Within HSE12s, a (100) slab of TiSr2O3F2 (space group P4/nmm) (3.8 Å film) is found to have a calculated lowest direct bandgap of 5.785 eV. Na2InGaSe4 (space group I-4) was studied in DFT-HSE06, where its calculated lowest direct bandgap equals 2.592 eV. Within HSE12, a two-dimensional (2D) nanosheet of magnesium telluride MgTe (space group R-3m) (4 layers) is found to have a calculated lowest direct bandgap of 3.504 eV. Measurements on bulk MgTe (F-43m) find a band gap of 3.5 eV (quoted in the Experimental column of Table 1). Within HSEsol, the (11-20) surface of Sc2Te3 (space group R-3) (3.5 Å film) is found to have a calculated lowest direct bandgap of 1.586 eV. The (001) surface of LiBiF4 (space group I41/a) (11.2 Å film) was studied in DFT-r2SCAN, where its calculated lowest direct bandgap equals 5.034 eV. Within DFT-r2SCAN, a (100) slab of ordered MgS0.5Se0.5 (space group Pmmn) (7.5 Å film) is found to have a calculated lowest direct bandgap of 2.139 eV. A (100) slab of CaCs2Cl2I2 (space group I4/mmm) (8.1 Å film) was studied in DFT-HSE06, where its calculated lowest direct bandgap equals 4.400 eV. Within HISS, a (010) slab of wolframite-type MoMgO4 (17.1 Å film) is found to have a calculated lowest direct bandgap of 4.910 eV. In the lab, MoMgO4 (C2/m) shows an optical gap of 4.97 eV (the energy at which the edge's Urbach tails converge, from 100 to 500 K, by optical absorption, on a single crystal). A (001) slab of Ti2GeO6 (space group P42/mnm) (4.4 Å film) was studied in TASK, where its calculated lowest direct bandgap equals 2.058 eV. A (110) slab of cubic elpasolite InKCs2Cl6 (7.7 Å film) was studied in DFT-HSE06, where its calculated lowest direct bandgap equals 4.966 eV. The (101) surface of Zr2N2O (space group I4/mmm) (7.5 Å film) was studied in HISS, where its calculated lowest direct bandgap equals 4.395 eV. BSe (space group R-3m) was studied in HSE12, where its calculated lowest direct bandgap equals 4.330 eV and its median energy of optical excitations equals 7.576 eV. A (10-10) slab of MgCN2 (space group R-3m) (4.7 Å film) was studied in r²SCAN+rVV10, where its calculated lowest direct bandgap equals 0.234 eV. A two-dimensional (2D) nanosheet of hafnium zirconium tin sulfide Hf2ZrSnS8 (space group C2/m) (1 layer) was studied in BEEF-vdW, where its calculated lowest direct bandgap equals 1.408 eV. Within DFT-HSE06, a (110) slab of MgZrIrAl intermetallic (space group F-43m) (4.5 Å film) is found to have a calculated lowest direct bandgap of 0.468 eV. Within r²SCAN+SOC, the strontium lead selenide SrPbSe2 (space group P4/mmm) is found to have a calculated lowest direct bandgap of 0.406 eV. The (010) surface of CdZn3S3Se (space group Cm) (5.9 Å film) was studied in DFT-HSE06, where its calculated lowest direct bandgap equals 3.394 eV. Within DFT-HSE06, a (010) slab of ordered InP0.5Sb0.5 (space group Cm) (8.8 Å film) is found to have a calculated lowest direct bandgap of 1.613 eV. Within HISS+SOC, the (001) surface of AgPbAsS3 (space group P21/c) (3.6 Å film) is found to have a calculated lowest direct bandgap of 2.716 eV. Within HISS, the (110) surface of ZnCN2 (space group I-42d) (12.4 Å film) is found to have a calculated lowest direct bandgap of 5.508 eV. ordered CdS0.6Te0.4 (space group R3m) was studied in HISS, where its calculated lowest direct bandgap equals 1.005 eV and its mh* (harmonic average over directions) equals 0.327 m₀. Within BEEF-vdW, a two-dimensional (2D) nanosheet of indium bromide InBr3 (space group C2/m) (3 layers) is found to have a calculated lowest direct bandgap of 2.562 eV. Within HISS, the (11-20) surface of SrZn2F6 (space group P-31m) (8.0 Å film) is found to have a calculated lowest direct bandgap of 7.723 eV. ordered Hf0.5Zr0.5O2 (space group I41/amd) was studied in DFT-HSE06, where its calculated lowest direct bandgap equals 5.191 eV.